Simulation summary

We ran G0W0 from r2SCAN on CsBrCl2 [P63/mmc] (start: r²SCAN) and found that its lowest direct r2SCAN+G0W0 bandgap is 5.01 eV and its energy difference between the lowest direct and fundamental quasiparticle gaps (G₀W₀, r²SCAN starting point) is 0.00 eV. We ran HSE06 hybrid DFT on Mg2In2SeS4 [P-3m1] and found that its HSE06 conduction-band complexity factor is 0.9, its HSE06 electron effective mass along the lightest direction is 0.20 m_0, its HSE06 electron effective mass along the heaviest direction is 0.25 m_0, its smallest HSE06-calculated vertical energy difference between the electron band and the next band near the CB edge is 0.72 eV, its assured Fermi surface complexity factor for electrons from HSE06 is 0.9 and its assured HSE06 electron DOS effective mass is 0.21 m_0. When Au<sub>2</sub>Sb<sub>2</sub>TeSe [P-1] is calculated with r2SCAN+rVV10, the volumetric mass density is 8.98 g/cc, the energy above the lowest-energy combination of other phases is 10 meV per atom and the cohesive energy (E<sub>coh</sub>) is 3.17 eV per atom. When ordered Sc<sub>0.125</sub>In<sub>0.875</sub>N [P3m1] is calculated with r2SCAN+rVV10, the calculated band gap E<sub>g</sub> is 0.7 eV. We ran r2SCAN meta-GGA on the (102) facet of TaW [P4/nmm] and found that its surface energy is 3.1 J m-2. We ran HSE06 hybrid DFT on CdZn(CN2)2 [I212121] and found that its calculated smallest valence-to-conduction band separation at the same k-point is 4.51 eV. We ran isotropic Eliashberg theory in r2SCAN on LiInGa<sub>2</sub> [P4/mmm] (spin-orbit: if heavy) and found that its isotropic Eliashberg T<sub>c</sub> is 5.0 K. We ran r2SCAN+rVV10 on In<sub>4</sub>Bi<sub>3</sub> [Cmcm] and found that its net spin moment is 0.0 μB/atom. We ran r2SCAN+D4, without spin-orbit coupling, averaged at 300 K on bismuthinite (Bi2S3) [Pnma] and found that its average effective mass of holes is 1.41 m_0. We ran r2SCAN+rVV10 on potassium metavanadate (KVO<sub>3</sub>) [Pbcm] (temperature: 300) and found that its maximum directional lattice thermal conductivity at 300 K from the Boltzmann transport equation with r2SCAN is 2.15 W m-1 K-1, its mean κ<sub>lat</sub> at 300 K with no phonon–isotope scattering (r2SCAN phonon BTE) is 1.55 W m-1 K-1, its proportion of heat-carrying phonon scattering due to four-phonon interactions in an r2SCAN BTE calculation at 300 K is 27.2 %, its MFP below which phonons contribute 50% of κ<sub>lat</sub> at 300 K (r²SCAN, BTE) is 2.8 nm, its κ<sub>L</sub> along a at 300 K (BTE, r2SCAN) is 0.95 W m-1 K-1 and its lattice thermal cond. κ<sub>latt</sub> ∥ b (T = 300 K, r2SCAN, Boltzmann eq.) is 1.51 W m-1 K-1. We ran r2SCAN+rVV10 on KCdWTe<sub>2</sub>Cl<sub>3</sub> [P3] and found that its V/N is 28 Å3/atom. When niobium oxynitride (NbON) [Pbca] is calculated with HSE06 hybrid DFT, the calculated band gap E<sub>g</sub> is 2.7 eV. In the lab, NbON (P21/c) shows a band gap of 2.1 eV (film). We ran strained cells' levels (r2SCAN, without spin-orbit coupling) on GaSe3 [P-1] (temperature: 900, bands: hse06, carriers: holes, doping: 19) and found that its deformation potential constant for holes is 1.1 eV. We ran r2SCAN+rVV10 on Nb<sub>2</sub>Se<sub>9</sub> [P-1] and found that its K<sub>0</sub> is 21 GPa. When Hf<sub>2</sub>IrPtSnBi [Pmm2] is calculated with r2SCAN meta-GGA, the formation energy per atom is -0.9 eV per atom. When Zn<sub>2</sub>MnO<sub>3</sub> [Cmc2<sub>1</sub>] is calculated with HSE06 hybrid DFT, the net spin moment is 0.0 μB/atom. When TlTe<sub>2</sub> [P-3m1] is calculated with optB86b-vdW, the calculated band gap E<sub>g</sub> is 0.0 eV. When Mg2B2O [R-3m] is calculated with r2SCAN meta-GGA, the K<sub>0</sub> is 155 GPa. We ran strained cells' stresses (r2SCAN) on Na<sub>2</sub>In<sub>2</sub>Bi<sub>2</sub>Sb<sub>5</sub>As [Pm] and found that its P-wave modulus (AMSET input) is 39 GPa. When the (211) facet of NaPbPt<sub>6</sub>O<sub>8</sub> [Pm-3] is calculated with DFT (PBEsol), the surface energy is 1.1 J m-2. We ran r2SCAN meta-GGA on the (102) surface of Nb5Si3 [I4/mcm] and found that its surface energy is 2.5 J m-2. We ran G0W0 from r2SCAN (with r2SCAN's spin-orbit coupling added) on BAsO<sub>3</sub> [Cc] and found that its calculated minimum direct band gap (G0W0+SOC) is 7.91 eV and its calculated direct QP gap minus fundamental QP gap (G_0W_0, SOC included) is 0.44 eV. We ran r2SCAN meta-GGA on the (001) facet of TiTaB<sub>2</sub> [Amm2] and found that its surface energy is 3.0 J m-2. When Rb<sub>3</sub>Ca<sub>2</sub>VMo<sub>2</sub>O<sub>12</sub> [C2/c] (temperature: 300) is calculated with Boltzmann equation in the hybrid HSE06, the average lattice thermal conductivity at 300 K (HSE06) is 0.56 W m-1 K-1, the lattice thermal conductivity along the least conductive direction at 300 K (BTE, HSE06) is 0.52 W m-1 K-1, the lattice thermal conductivity anisotropy ratio κ<sub>max</sub>/κ<sub>min</sub> at 300 K (BTE, HSE06) is 1.17, the mean frequency-normalised phonon linewidth at 300 K from HSE06 Boltzmann transport is 7.93 % and the wave-like tunneling fraction of κ<sub>L</sub> at 300 K from the Boltzmann transport equation with HSE06 is 60.90 %.